Within PBE, a neutral missing As atom in tetragonal germanium monoarsenide (calculated in a cell of 32 atoms) is found to have a mean outward shift of the defect site's first shell of neighbours of -0.094 Å and a largest shift of a host atom of 0.608 Å.

the (100) AlGa₄P₅ surface (No. 119) (7.8 Å thick film) was studied in LDA (remark: doubtful: it includes the strain energy of another functional's geometry), where its surface energy equals 0.99 J/m².

Within LDA, Ti substituting for Ge in rutile GeO2 (P42/mnm) (1 in 8) (remark: doubtful: it includes the strain energy of another functional's geometry) is found to have a substitution energy of -4.50 eV.

As measured, undoped AlN (adamantine, P63mc) has a band gap of 6.2 eV (300 K). Within HSE06@PBE, a neutral H interstitial defect in wurtzite aluminium nitride (calculated in a cell of 48 atoms) is found to have a calculated widest gap near the Fermi level of 3.873 eV, a calculated gap between filled and empty levels of 1.190 eV, a net spin moment of the cell of 1 μB and a largest spin moment on one atom of 0.133 μB.

Within r2SCAN, the (112̄0) RuAg surface (No. 187) (8.1 Å thick film) is found to have a work function of 4.32 eV.

Within HSE06+D3(BJ), the (100) SnSiO₄ surface (No. 31) (4.5 Å thick film) (remark: doubtful: the cell's symmetry or starting geometry may have kept it from a lower structure) is found to have a calculated smallest direct gap of 0.772 eV.

Neutral antisite Ta on the In sublattice in Ta₂InLiN₄ (No. 119) (calculated in a cell of 32 atoms) was studied in PBEsol, where its density of states within about 0.4 eV of the Fermi level equals 0.201 states/eV per atom.

Within PBE, the (001) MoFeSi₂ surface (No. 4) (4.7 Å thick film) (remark: doubtful: it includes the strain energy of another functional's geometry) is found to have a surface energy of 2.33 J/m².

the (001) cubic GaV₄S₈ surface (14.6 Å thick film) was studied in PBE, where its work function equals 5.14 eV.

Ta at the Zr position in C15 Mo₂Zr (1/8 substitution) was studied in r2SCAN, where its density of states within about 0.4 eV of the Fermi level equals 0.550 states/eV per atom.

tetratin triphosphide (Sn₄P₃) (No. 166) was studied in PBE+D3, where its volume equals 23.7 Å³ per atom.

Within PBEsol, the (010) Ga₃P₂As surface (No. 8) (5.8 Å thick film) is found to have a calculated smallest direct gap of 0.589 eV.

A 2D sheet of ZnSiCS (No. 160) (2 layers thick) was studied in PBE+D3(BJ) (remark: doubtful), where its work function equals 3.77 eV.

Within r2SCAN+rVV10, a sheet of In2Ga2Se3Te (Pm) (2 layers) (remark: doubtful) is found to have an ionization potential of 5.45 eV.

Within r2SCAN, Cd at the Li position in TiSrLiH₆ (No. 216) (1/4 substitution) is found to have a lattice constant a of 7.704 Å, a mean distance from the doped site to its 6 nearest neighbours of 1.961 Å and a change in volume per atom of 2.616 %.

La₄AsN₃ (No. 221) was studied in RPBE (remark: doubtful: the cell and its end members may not have kept one structure), where its energy of mixing from LaN and LaAs in the Fm-3m structure equals 321.0 meV/atom.

Within PBEsol, Ga₂Al₂P₃As (No. 38) is found to have a transverse speed of sound in a polycrystal of 3.617 km/s and an elastic Debye temperature of 434.6 K.

A 2D sheet of Sn₂Ge₂SeS₇ was studied in PBE (remark: doubtful), where its electron affinity equals 5.55 eV.

As measured, SnF2 (C2/c) has a formation enthalpy of -672.1 kJ/mol (at 298 K, by solution calorimetry). Within PBE, tin difluoride (SnF₂) (No. 92) is found to have a formation energy of -2.27 eV per atom.

Within WC, the (111) L1₂-ordered Pt₃Ag surface (4.5 Å thick film) (remark: doubtful: it includes the strain energy of another functional's geometry) is found to have a surface energy of 1.57 J/m².

In the lab, Al0.2Ga0.8As (alloy, F-43m) shows a band gap of 1.7 eV (film, host layers of quantum well solar cell). A neutral missing Ga atom (site 3 of 4) in AlGa₄As₅ (No. 8) (calculated in a cell of 30 atoms) was studied in PBEsol, where its calculated widest gap near the Fermi level equals 0.405 eV and its calculated gap between filled and empty levels equals 0.000 eV.

InAlO₃ (No. 161) was studied in MACE-MPA-0 (machine-learned potential), where its volume equals 10.6 Å³ per atom.

Within PBE+D3(BJ), alpha-SnO (P4/nmm) is found to have a density of states within about 0.4 eV of the Fermi level of 0.043 states/eV per atom.

Within PET-OMat-S (machine-learned potential), neutral antisite Se on the Te sublattice in NiTeSe (No. 156) (27-site supercell, all Δμ = 0 relative to the elemental phases) is found to have a formation energy of -0.06 eV.